Computed values

Within PBE, rock-salt chromium nitride (remark: not the ground state) is found to have a c12 of 113.4 GPa, a c44 of 88.97 GPa, a largest atomic spin magnetic moment of 2.414 μB, a Poisson's ratio νH in the Hill approximation of 0.279, a vL (polycrystal) of 7.407 km s⁻¹ and a shear sound speed (polycrystalline) of 4.100 km s⁻¹. In experiments on it, the ordered moment is 2.4 μB (for Cr, in the orthorhombic phase below the Néel point, by neutron diffraction). In experiments on CrN (Fm-3m), the Poisson's ratio is 0.22 (film).

PbMgSe₂ (Cm) was studied in mBJ, where its hole conductivity effective mass (directional harmonic mean) equals 0.203 m_0.

Mo₃WS₅Se₃ (P3m1) (+1.6% biaxial strain in the (0001) plane, other dimensions held) was studied in HSE06@PBE, where its calculated bandgap energy equals 1.0 eV.

Within HSE06@PBE, PtPdSe₃S (P2₁) is found to have a calculated minimum vertical band gap of 1.477 eV.

MnGaSe₂I (P2/m) (on the lattice of MnGaSe2Br) was studied in PBEsol, where its electronic DOS in a window of about ±0.2 eV centered on the Fermi energy equals 0.386 states/eV per atom, its spin polarization ratio near the Fermi energy equals 3.68 % and its largest atomic spin magnetic moment equals 3.704 μB.

SiGe₂N₄ (Pm) was studied in PBE, where its mean atomic volume equals 12 A^3/atom.

SiSb (Fm3̄m) was studied in PBEsol, where its mass density equals 5.696 g cm⁻³, its mean NN distance equals 2.795 Å, its cell parameter a equals 5.591 Å and its closest interatomic contact involving silicon equals 2.795 Å.

CaAl₂HfO₆ (Imm2) (+2.4% uniaxial strain along [100]) was studied in GW (G0W0@PBEsol), where its calculated bandgap energy equals 6.2 eV.

Within PBEsol, LiPbN (P4₂/mmc) is found to have a formation energy of 0.2 eV per atom.

Within r2SCAN, LiNbSO (Pmm2) (-2.4% uniaxial strain along [100], other dimensions held) is found to have an electronic DOS in a window of about ±0.2 eV centered on the Fermi energy of 0.275 states/eV per atom and an average Fermi velocity of 2.913 10⁵ m/s.

Ga3PAsSb (P3m1) (on the lattice of In3PAsSb) was studied in LDA, where its lowest zone-centre optic mode frequency (negative when imaginary) equals 50.91 1/cm.

Within PBE+D3(BJ), Bi₂Sb₂P₃I₃ (Cm) (-1% biaxial strain in the (001) plane) is found to have a calculated bandgap energy of 0.0 eV.